DFT results

Q: What does r2SCAN give for NpAs (space group R-3m)?
A: The energy of formation is -1.47 eV per atom.

Task: estimate the r2SCAN result for Cu2GaAl2 (space group P-3m1).
Answer: energy of formation -0.13 eV per atom

Task: estimate the r²SCAN+rVV10 result for WMo2S6 (space group Cmcm).
Answer: energy of formation -0.97 eV per atom

Task: estimate the r²SCAN+rVV10 result for RaYbSbH (space group P4/nmm).
Answer: energy of formation -0.98 eV per atom

Task: estimate the r2SCAN result for NaLaPd2 (space group Fm-3m).
Answer: energy of formation -0.46 eV per atom

Task: estimate the r²SCAN+rVV10 result for Na3Mg2SbO6 (space group C2/m).
Answer: energy of formation -2.30 eV per atom

Task: estimate the r²SCAN+rVV10 result for Ba2CaB6O12 (space group R-3).
Answer: energy of formation -2.96 eV per atom

Q: What does r2SCAN give for cubic Laves phase LaNi2?
A: The energy of formation is -0.25 eV per atom.
In the lab, LaNi2 (phase not stated) shows a formation enthalpy of -59.9 kJ/mol.

Q: What does r²SCAN+rVV10 give for Th2PtGe2As (space group Imm2)?
A: The energy of formation is -0.92 eV per atom.

Q: What does r²SCAN+rVV10 give for La4Th2C3 (space group P-3m1)?
A: The energy of formation is -0.26 eV per atom.

Task: estimate the r²SCAN+rVV10 result for ordered Mg0.5Zn0.5Te (space group I-42d).
Answer: energy of formation -0.77 eV per atom

Task: estimate the LDA result for PaIr3B2 (space group P6/mmm).
Answer: energy of formation -0.64 eV per atom

Task: estimate the PBE result for ReIr2 (space group I4/mmm).
Answer: energy of formation -0.17 eV per atom

Q: What does r2SCAN give for Ba2AgInTe4 (space group I-42m)?
A: The energy of formation is -1.19 eV per atom.

Task: estimate the r2SCAN result for Sr2Pd2Al (space group Fdd2).
Answer: energy of formation -0.69 eV per atom

Task: estimate the PBE result for BaIr6B2 (space group P4/mmm).
Answer: energy of formation -0.15 eV per atom

Q: What does r²SCAN+rVV10 give for rock-salt SrO (space group Fm-3m)?
A: The energy of formation is -3.04 eV per atom.
Measurements on SrO (Fm-3m) find a formation enthalpy of -141.1 kcal/mol, or -3.059 eV/atom (298 K).

Q: What does r2SCAN give for Ca3AlP3 (space group Cmce)?
A: The energy of formation is -1.25 eV per atom.

Q: What does r2SCAN give for Na3BaLaO4 (space group C2/m)?
A: The energy of formation is -2.32 eV per atom.

Task: estimate the r2SCAN result for Mg2OsH6 (space group Fm-3m).
Answer: energy of formation -0.40 eV per atom

Q: What does r2SCAN give for SmRu2Be2 (space group Fddd) (treated as non-magnetic)?
A: The energy of formation is -0.12 eV per atom.

Task: estimate the r2SCAN result for Ta2N (ditantalum nitride) (space group P-31m).
Answer: energy of formation -1.03 eV per atom
Measurements on Ta2N (P-31m) find a formation enthalpy of -0.9352 eV/atom (298.15 K, combustion bomb calorimetry).

Q: What does r2SCAN give for Ca4Al3Si3 (space group P-3m1)?
A: The energy of formation is -0.39 eV per atom.

Task: estimate the PBE result for La3Mg (space group Pm-3m).
Answer: energy of formation -0.03 eV per atom